Simulation summary

C2 Hf1 Si1 [Pm], keeping the TiSiC2 lattice / DFT-PBE / calculated energy gap: 0.33 eV
Ag1 Br4 Ga1, 2D slab / DFT-PBEsol / calculated energy gap: 1.41 eV
O6 Sn1 Sr2 Zr1 [I4/m], biaxial ε∥ = -0.75%, (001) plane / HSE06@PBE / calculated energy gap: 6.12 eV
cubic perovskite PbSnO3, at 5 GPa / GW (G0W0 from LDA) / calculated energy gap: 3.45 eV [measured: PbSnO3 (Fd-3m) at ambient pressure: band gap = 2.8 eV (powder, UV-vis diffuse reflectance)]
Na1 O3 Ta1 [Pnma] / DFT-PBEsol / calculated energy gap: 2.14 eV [measured: band gap = 4.0 eV (perovskite, powder, diffuse reflectance)]
Al1 B1 N2 [P-4m2] / GW (G0W0 from PBEsol) / calculated energy gap: 4.56 eV
As2 Mg2 Sr1 [P-3m1] / HSE06@PBE / calculated energy gap: 2.00 eV
Bi1 Li2 Nb1 O6 [R3] / MS2 / calculated energy gap: 1.76 eV
SiWO5 [Amm2] / DFT-PBEsol / calculated energy gap: 0.00 eV
Gd1 La1 Pt4 [F-43m] / DFT-PBEsol / calculated energy gap: 0.00 eV
rhombohedral GeTe / DFT-HSE06 / calculated energy gap: 0.67 eV [measured: optical gap = 0.8 eV (crystalline, approximate absorption edge, probably Burstein-shifted above the true gap)]
Mo1 Re1 Se8 W2 [Pm], +1.2% [100] uniaxial strain / PBE+D3(BJ) / calculated energy gap: 0.00 eV
ilmenite-type LiNbO3 [R-3], +1.2% biaxial strain in the (0001) plane / DFT-PBE / calculated energy gap: 3.70 eV [measured: unstrained LiNbO3 (R3c): band gap = 3.88 eV (UV absorption edge)]
C5 Ge1 Si4 [R3m], keeping the SnSi4C5 lattice / mBJ / calculated energy gap: 2.77 eV
cubic CsPbBr3 [Pm-3m], at 3 GPa / GW (G0W0 from PBE) / calculated energy gap: 1.85 eV
Ge1 S6 Sr1 Te1 [P-31c] / DFT-PBE / calculated energy gap: 0.16 eV
hexagonal GeSb4Te7 [P-3m1], biaxial ε∥ = -1%, (0001) plane / PBE0@PBE (remark: doubtful: the step to a band edge, which was taken from another method's bands, may not hold here) / calculated energy gap: 0.79 eV [measured: GeSb4Te7 (amorphous): optical gap = 0.5 eV (film, optical transmission)]
alpha-AlAsO4 / PBE0@PBE / calculated energy gap: 6.78 eV
Cd1 Cl2 [R-3m] / r2SCAN+D3(BJ) / calculated energy gap: 4.04 eV [measured: band gap = 6.4 eV (single crystal, near-normal-incidence reflectance)]
L11 NiCu [R-3m], biaxial ε∥ = -3.6%, (0001) plane / DFT-PBEsol / calculated energy gap: 0.00 eV
tausonite (SrTiO3), at 20 GPa / GW (G0W0 from PBE) / calculated energy gap: 3.56 eV [measured: SrTiO3 (Pm-3m) at ambient pressure: band gap = 3.2 eV (powder, photoelectrochemical photocurrent spectrum)]
Sb4 Se1 Te5 [R-3m], biaxial ε∥ = -2.25%, (001) plane / r2SCAN+D3(BJ) / calculated energy gap: 0.00 eV
BiSbSeTe2 [Cm] / PBEsol+D3(BJ) / calculated energy gap: 0.00 eV
Hf2 O8 Si1 Sn1 [I-4m2], biaxial ε∥ = +4.5%, (100) plane / DFT-r2SCAN / calculated energy gap: 3.40 eV